First-principles data

crystal & symmetry & case & method & volume [Å³ per atom] & measured \\
\hline
Hf3O & R-3c & - & r²SCAN & 17.1 & - \\
BiAu$_3$Sr$_2$ & Pmmn & spin polarization neglected & r²SCAN & 27.6 & - \\
SmCo3B2 & P6/mmm & - & r²SCAN & 11.0 & volume = 11.29 Å³/atom (diffraction) \\
In$_2$Se$_3$ (diindium triselenide) & Cc & - & r²SCAN+rVV10 & 29.1 & In2Se3 (R-3m): volume = 27.85 Å³/atom (diffraction) \\
Sn$_7$Ir$_3$ & Im-3m & - & GGA-PBEsol & 20.6 & volume = 20.45 Å³/atom (diffraction) \\
Sn$_3$CoTc$_2$ & Cmmm & - & r²SCAN & 19.3 & - \\
RuCa$_2$Ge$_2$ & C2/m & - & r²SCAN & 21.7 & - \\
NaTaN2 & R-3m & - & r²SCAN+rVV10 & 11.8 & - \\
Bi$_4$Na$_2$O$_7$ & P-1 & - & r²SCAN+rVV10 & 18.4 & - \\
FeLa$_2$O$_6$ & P-1 & - & r²SCAN & 14.9 & - \\
MgCu$_2$SiSe$_2$S$_2$ & C2 & - & r²SCAN & 20.1 & - \\
Rb2HgSnTe4 & I-42m & - & r²SCAN+rVV10 & 35.8 & volume = 35.31 Å³/atom (100 K, diffraction) \\
VZnBiO$_5$ & P2$_1$/c & - & r²SCAN & 13.9 & - \\
Cd$_3$Ni$_3$As$_4$O$_{16}$ & P2$_1$/c & - & r²SCAN+U & 12.9 & - \\
SnScTh & P6$_3$/mmc & - & r²SCAN & 26.0 & - \\
Sb$_4$PSe$_7$ & P-3m1 & - & rev-vdW-DF2 & 25.8 & - \\
Pt$_2$TlSe$_3$ & P-3m1 & - & r²SCAN & 24.2 & - \\
InScTm & P6$_3$/mmc & - & r²SCAN & 24.8 & - \\
In$_5$Rh$_2$ & P6$_3$/mmc & - & rev-vdW-DF2 & 20.0 & - \\
LiNiSbO4 & Imma & - & r²SCAN+U & 11.2 & - \\
Sc$_2$PbTe$_4$ & Pnma & - & r²SCAN+rVV10 & 30.5 & - \\
Ni$_4$Tb$_3$Si$_4$ & Immm & - & r²SCAN & 16.6 & - \\
TiP & Fm-3m & - & r²SCAN & 15.5 & - \\
Hf4ZrN5 & I4/m & - & r²SCAN & 11.7 & - \\
SnSe$_2$ (tin(IV) selenide) & P2$_1$/c & - & HSE06+D3 & 29.7 & SnSe2 (P-3m1): volume = 25.74 Å³/atom (diffraction) \\
Zr4Pd2N & Fd-3m & - & r²SCAN & 17.4 & - \\
CsSnS3 & P-1 & - & rev-vdW-DF2 & 30.3 & - \\
BiSb$_3$Te$_3$ & R3m & - & r²SCAN+rVV10 & 32.9 & - \\
BiSnK$_2$ & P2$_1$/m & - & r²SCAN & 37.8 & - \\
ScCuBaS$_3$ & Cmcm & - & r²SCAN & 21.4 & - \\
Zr$_2$Se$_3$ & C2/m & - & r²SCAN & 23.2 & - \\
BeCd$_3$S$_4$ & I-42m & - & r²SCAN+rVV10 & 21.8 & - \\